{"compound": "Cs2Rb2OI2", "space_group": "No. 139", "method": "GGA-PBEsol", "remark": "doubtful", "average ε∞": 3.106, "n_avg (long-wavelength limit, mean over directions)": 1.762}
{"compound": "In2Sb2S3Se3", "space_group": "No. 160", "method": "r2SCAN+D3(BJ)", "volume per atom [Å³/atom]": 24.8}
{"compound": "strontium oxide (SrO)", "space_group": "No. 194", "experiment": "SrO (Fm-3m): density = 4.9 g/cm³", "method": "r²SCAN", "mass density [g/cm^3]": 5.056, "mean nearest-neighbor separation [Å]": 2.575, "lattice parameter a [Å]": 3.555, "lattice parameter c [Å]": 6.219, "average nearest-neighbor distance at the 6-coordinate Sr site [Å]": 2.575}
{"compound": "ordered KSe0.75S0.25", "space_group": "No. 156", "method": "HSE", "calculated Eg [eV]": 2.10}
{"compound": "In2Al3As4Sb", "space_group": "No. 8", "method": "r²SCAN", "hole effective mass (harmonic mean over directions) [mₑ]": 0.184}
{"compound": "AgHgPO4", "space_group": "No. 7", "method": "DD-RSH-CAM", "calculated direct band gap [eV]": 4.654}
{"compound": "GaAl3P3Sb", "space_group": "No. 8", "system": "pressurized to 2 GPa", "method": "HSE", "lattice parameter a [Å]": 14.68, "unit-cell parameter b [Å]": 3.951, "lattice parameter c [Å]": 6.834, "mass density [g/cm^3]": 3.455, "mean nearest-neighbor separation [Å]": 2.390, "d_min(Ga–first shell) [Å]": 2.409}
{"compound": "KNaAg2C4N4", "space_group": "No. 10", "method": "DFT-LDA", "average ε∞": 2.764, "n_avg (long-wavelength limit, mean over directions)": 1.663}
{"compound": "lithium barium phosphide (LiBaP)", "space_group": "No. 194", "method": "GGA-PBEsol", "remark": "without LO-TO splitting", "top zone-centre optical mode [1/cm]": 362}
{"compound": "ordered Mg0.5Zn0.5Te", "space_group": "No. 160", "system": "biaxial ε∥ = +1.5%, (0001) plane", "method": "r²SCAN", "out-of-plane strain normal to (0001) [%]": -0.946}
{"compound": "copper scandium sulfide (Cu3ScS4)", "space_group": "No. 65", "method": "vdW-DF-C09", "density of states N(E) averaged over approximately EF ± 0.2 eV [states/eV per atom]": 0.525}
{"compound": "BaPO3", "space_group": "No. 160", "method": "GGA-PBEsol", "lowest zone-center optical phonon frequency (negative if imaginary) [1/cm]": -31.40}
{"compound": "ordered Mg0.25Zn0.75S", "space_group": "No. 215", "experiment": "Mg0.25Zn0.75S (alloy, P63mc): band gap = 3.95 eV (film, 300 K, optical transmission)", "method": "M06-HF", "calculated Eg [eV]": 8.44}
{"compound": "RbSrCO3F", "space_group": "No. 187", "method": "DFT-LDA", "remark": "without LO-TO splitting", "top zone-centre optical mode [1/cm]": 1461}
{"compound": "ZrTaAl", "space_group": "Imma", "method": "HSE", "lowest zone-center optical phonon frequency (negative if imaginary) [1/cm]": 72.41}
{"compound": "YRu2In2C", "space_group": "P4/mmm", "method": "r²SCAN", "ρλ along the c-axis [10⁻¹⁶ Ω m²]": 11.13}
{"compound": "In3Ga2P2Sb3", "space_group": "No. 5", "system": "biaxial ε∥ = +1.6%, (010) plane", "method": "r²SCAN", "lattice parameter a [Å]": 13.87, "unit-cell parameter b [Å]": 6.034, "lattice parameter c [Å]": 9.761, "mass density [g/cm^3]": 5.213, "mean nearest-neighbor separation [Å]": 2.530, "d_min(Sb–first shell) [Å]": 2.660}
{"compound": "CuAu-ordered Ga0.5Al0.5N", "system": "pressurized to 12 GPa", "method": "GGA-PBEsol", "remark": "doubtful", "electron band mass [mₑ]": 0.31}
{"compound": "PI3", "space_group": "No. 2", "method": "rVV10", "lowest zone-center optical phonon frequency (negative if imaginary) [1/cm]": 22.58}
{"compound": "SnSi4O9", "space_group": "No. 5", "system": "at the lattice parameters of SnGe4O9", "method": "r²SCAN", "mean nearest-neighbor separation [Å]": 1.699, "average first-shell bond length around the Si site [Å]": 1.734}
{"compound": "Hg2MnZnS2Se2", "space_group": "No. 1", "method": "OFR2", "magnetization M [μ_B/atom]": 0.00}
{"compound": "Mg3HgS3Se", "space_group": "No. 8", "method": "HSE", "calculated direct band gap [eV]": 2.515, "hole effective mass (harmonic mean over directions) [mₑ]": 0.767}
{"compound": "cesium molybdenum fluoride (Cs2MoF5)", "space_group": "No. 123", "system": "biaxial ε∥ = +0.75%, (001) plane", "method": "HSE", "remark": "not the ground state; without LO-TO splitting", "top zone-centre optical mode [1/cm]": 505}
{"compound": "scandium lead germanide (Sc4PbGe3)", "space_group": "No. 8", "method": "DFT-LDA", "density of states N(E) averaged over approximately EF ± 0.4 eV [states/eV per atom]": 0.528, "mixing enthalpy with respect to Cmcm ScPb and Cmcm ScGe [meV atom⁻¹]": 58.22}
{"compound": "InSbSeTe2", "space_group": "No. 12", "system": "under uniaxial strain of +2% in the [010] direction", "method": "BEEF-vdW", "E(ε) − E(0) [meV atom⁻¹]": 1.745, "tension-positive uniaxial stress [GPa]": 0.849}
{"compound": "Al2BP2As", "space_group": "No. 156", "method": "rMS-RPBEl", "volume per atom [Å³/atom]": 18.7}
{"compound": "In4SSe", "space_group": "C2/m", "system": "+1% biaxial strain in the (001) plane", "method": "PET-OMAD-S (machine-learned potential)", "volume per atom [Å³/atom]": 25.7}
{"compound": "In2GaN3", "space_group": "Imm2", "method": "PET-OMAD-S (machine-learned potential)", "average lattice thermal conductivity at 300 K [W m⁻¹ K⁻¹]": 57.12, "κl,avg (300 K, no isotope scattering) [W m⁻¹ K⁻¹]": 58.53}
{"compound": "B1 InSe", "system": "biaxial ε∥ = +1.5%, (001) plane", "experiment": "unstrained InSe (hexagonal): band gap = 1.32 eV (30 K)", "method": "HSE", "calculated Eg [eV]": 0.00}
{"compound": "Zn4LaCd intermetallic", "space_group": "No. 123", "method": "r²SCAN", "remark": "without LO-TO splitting", "top zone-centre optical mode [1/cm]": 150}
{"compound": "CuBS2", "space_group": "No. 122", "system": "+3% biaxial strain parallel to (110), zero out-of-plane strain", "experiment": "unstrained CuBS2 (I-42d): band gap = 3.61 eV (powder, UV-Vis diffuse reflectance)", "method": "WC", "calculated direct band gap [eV]": 1.963}
{"compound": "NaGaSe2", "space_group": "I-42d", "method": "r²SCAN", "electron band mass [mₑ]": 0.24}